Calculated properties

With PBEsol, we obtain for Mg₃MnO₄ (space group Pmmm) a mean electron mass of 0.34 m_e.

Calculations on In₂S₂Te (space group R3m) (uniaxial strain ∥ [0001]: -0.75%) with HSE06+D3(BJ) yield a density of states within about 0.2 eV of the Fermi level of 0.164 states/eV per atom.

As measured, Pd (Fm-3m) has a volume of 14.71 Å³/atom (diffraction). With PBEsol, we obtain for palladium (Pd) (space group Fm-3m) a volume of 15 Å³/atom.

Calculations on W2MoS2Se2Te2 (space group P3m1) (+3% biaxial strain in the (0001) plane, other dimensions held) with SevenNet-0+D3(BJ) (machine-learned potential) yield an energy relative to the unstrained cell of 25.22 meV/atom and a mean in-plane stress, positive in tension of 6.071 GPa.

With HSE06, we obtain for AgCdAlTe₃ (space group Cm) (+1.6% (001) biaxial strain) a calculated smallest direct gap of 1.256 eV, an energy relative to the unstrained cell of 2.924 meV/atom and a mean in-plane stress, positive in tension of 0.905 GPa.

With PBEsol, we obtain for perovskite-type SmRh₃B an elastic constant C44 of 57.69 GPa, a largest spin moment on one atom of 5.157 μB, a Poisson's ratio (Hill average) of 0.322, a longitudinal speed of sound in a polycrystal of 5.200 km/s, a transverse speed of sound in a polycrystal of 2.666 km/s and an elastic Debye temperature of 363.8 K.

Calculations on Sc₄P₃Bi (space group Pm-3m) (at the lattice parameters of Y₄P₃Bi) with HSE06 yield a calculated band gap of 0.0 eV.

With r2SCAN+D3(BJ), we obtain for CH₃Cl₃Sn (space group Pnma) (under 3 GPa) a mean electron mass of 0.70 m_e.

Calculations on Ta₆Te (space group C2/c) with r2SCAN yield an energy of formation of 0.1 eV/atom.

With LDA, we obtain for HgSnSeTe (space group P6₃mc) (under 4.5 GPa) a reflectance at 589 nm of 41.06 %, a refractive index at 589 nm of 3.916, an extinction coefficient at 589 nm of 1.552, a refractive index at 193 nm of 1.198 and an extinction coefficient at 193 nm of 2.149.

Measurements on unstrained ZnSiAs2 (chalcopyrite, I-42d) find a smallest direct gap of 2.13 eV (298 K). Calculations on chalcopyrite ZnSiAs2 (space group I-42d) (-3.6% biaxial strain in the (110) plane) with TASK yield a calculated smallest direct gap of 1.354 eV.

With HSE06, we obtain for PrAgAl3 (space group I4mm) (+0.75% biaxial strain in the (100) plane) a net moment of 0.4 μB/atom.